First-principles data

With r2SCAN, we obtain for O6 Se2 Sn1 (No. 205) (+1.5% [001] uniaxial strain) a calculated energy gap of 3.65 eV. Calculations on In1 N3 Sc1 Y1 (No. 44) with r²SCAN0 yield a calculated energy gap of 3.29 eV. With PBE, we obtain for Co2 Cu1 (No. 164) a calculated energy gap of 0.00 eV. With r2SCAN, we obtain for Al1 In1 O3 (No. 8) (-0.75% [001] uniaxial strain) a calculated energy gap of 2.23 eV. With HSE06@PBE, we obtain for MgZn2O3 (P-3m1) a calculated energy gap of 3.76 eV. Experimentally, MgZn2O3 (alloy, P63mc) has a band gap of 3.99 eV (film, optical transmission). Calculations on AlNO4 (P3121) (+1.5% shear strain between [0001] and [1-100]) with PBE0@PBE yield a calculated energy gap of 8.62 eV. Calculations on Ge2 S5 Sb1 Sc1 (No. 156) with GLLB-SC yield a calculated energy gap of 1.24 eV. Calculations on Pt1 Sn1 Te4 (No. 156) with HSE06 yield a calculated energy gap of 0.00 eV. Calculations on Cd1 Se2 Sn1 (No. 156) (lattice parameters set to PbCdSe$_2$ values) with LDA yield a calculated energy gap of 0.52 eV. Calculations on Al3 B1 N4 (No. 156) (4 GPa) with GW (G0W0@PBE) yield a calculated energy gap of 6.09 eV. Calculations on MgCdZn2O4 (Pm) with HSE06@PBE yield a calculated energy gap of 2.32 eV. Calculations on Ge2 Hf1 Mo1 (No. 71) with revPBE yield a calculated energy gap of 0.00 eV.